{"compound": "Au4CeSi2", "space_group": "Cmmm", "method": "r²SCAN", "permittivity at 633 nm (ε1)": -2.6, "permittivity at 633 nm (ε2)": 16}
{"compound": "Sb4Se3S3", "space_group": "Pmc2_1", "experimental value": "Sb4Se3S3 (alloy, Pnma): band gap 1.33 eV (nanostructure, optical absorption)", "method": "HSE", "calculated band gap [eV]": 1.49}
{"compound": "V3Sn3Cr2Li4O16", "space_group": "P1", "method": "r²SCAN+U", "volume [Å³/atom]": 10.7}
{"compound": "Sr2LiKCl6", "space_group": "R3", "method": "r²SCAN+rVV10", "electron density of states mass [m_e]": 0.46, "effective density of conduction states at 300 K [per cm³]": 7.7e+18, "distance to the next conduction band [eV]": 1.29, "hole mass [m_e]": 14, "hole density of states mass [m_e]": 13, "effective density of valence states at 300 K [per cm³]": 1.1e+21}
{"compound": "Cs2AuIF8", "space_group": "Immm", "method": "r²SCAN", "elastic constant (C44) [GPa]": 5.9, "elastic constant (C55) [GPa]": 9.5, "elastic constant (C66) [GPa]": 6.0}
{"compound": "GaCr2O6", "space_group": "P42/mnm", "method": "r²SCAN+U", "states at the Fermi level per eV per atom of its element (Ga 4s)": 0.009, "states at the Fermi level per eV per atom of its element (Ga 4p)": 0.026, "states at the Fermi level per eV per atom of its element (Cr 3d)": 0.53, "states at the Fermi level per eV per atom of its element (O 2p)": 0.26}
{"compound": "K2TeBr6", "space_group": "P4/mnc", "method": "r²SCAN with spin–orbit coupling", "valence spin splitting [meV]": 0.00, "valence spin splitting coefficient α [eV Å]": 0.00, "conduction spin splitting [meV]": 0.00, "conduction spin splitting coefficient α [eV Å]": 0.00}
{"compound": "La2SiO4Te", "space_group": "Pbcm", "method": "r²SCAN", "electrons per atom (filled shells, O 2p)": 4.9, "band centre from the valence band top (filled shells, O 2p) [eV]": -4.70, "electrons per atom (filled shells, Te 5s)": 1.7, "band centre from the valence band top (filled shells, Te 5s) [eV]": -10.16, "electrons per atom (filled shells, Te 5p)": 4.6, "band centre from the valence band top (filled shells, Te 5p) [eV]": -1.51}
{"compound": "AuNi2La", "space_group": "Pmma", "method": "r²SCAN", "electrons per atom (filled shells, Au 5d)": 9.6, "band centre from the Fermi level (filled shells, Au 5d) [eV]": -4.97}
{"compound": "Al3InZn4La2", "space_group": "P-4m2", "method": "r²SCAN", "volume [Å³/atom]": 20.6}
{"compound": "Cr2MnNa3Se6", "space_group": "C2/m", "method": "r²SCAN", "states at the Fermi level per eV per atom of its element (Mn 3d)": 0.73, "states at the Fermi level per eV per atom of its element (Cr 3d)": 0.13, "states at the Fermi level per eV per atom of its element (Se 4p)": 0.36}
{"compound": "CaCoRuC2", "space_group": "I-4m2", "method": "r²SCAN", "mean Bader basin volume (Ca) [Å³]": 13.3, "mean Bader basin volume (Co) [Å³]": 10.5, "mean Bader basin volume (Ru) [Å³]": 14.2, "mean Bader basin volume (C) [Å³]": 13.1}